LDA (VWN) predicts that TaHf₅C₄Si₂ (space group P-3m1) has a density of states within about 0.4 eV of the Fermi energy of 0.264 states/eV per atom.
DFT (PBE) predicts that Cu₂AuAl (space group Fm-3m) (at 2.5 GPa) has a lowest ω_opt(Γ) (< 0 if imaginary) of 150.2 cm^-1.
DFT (PBE) gives ScAl₂N₃ (space group P3m1) an average volume per atom of 11.9 Å³/atom.
DFT (r2SCAN) predicts that V₄Cr₂O₉F₃ (space group Amm2) has a largest local spin magnetic moment μ_spin of 2.910 Bohr magnetons.
mBJ predicts that TlScO₂ (space group R-3m) has a calculated smallest direct gap of 1.445 eV.
MACE-MPA-0+D3(BJ) (machine-learned potential) gives cubic perovskite SrSnO₃ a ΔEf of -2.47 eV/atom.
Experiment gives unstrained SiC (8-layer polytype, P63mc) a volume of 10.34 Å³/atom (diffraction). PET-OMat-S (machine-learned potential) predicts that 8H-SiC (space group P63mc) (-1.5% biaxial strain in the (10-10) plane) has an average volume per atom of 10.2 Å³/atom.
PBE+D3(BJ) predicts that InAl₅N₃As₃ (space group P3m1) (at 2 GPa) has a density of states within about 0.4 eV of the Fermi energy of 0.205 states/eV per atom.
DFT (PBE) predicts that HfZrTa₂Si₄ (space group Pmmm) has a calculated Eg of 0.00 eV.
DFT (r2SCAN) gives HfTiVN₃ (space group P-3m1) (P-3m1 order with 0% unlike pairs) a ΔEf of -1.68 eV/atom.
rigid-ion Morse (force field) predicts that ordered Ge₀.₂₅Si₀.₇₅O₂ (space group C2) has an average volume per atom of 14.5 Å³/atom.
DFT (r2SCAN) predicts that Sc₂GeSiO₇ (space group Cm) (on the lattice of In2GeSiO7) has a CBM effective mass of 2.20 m0.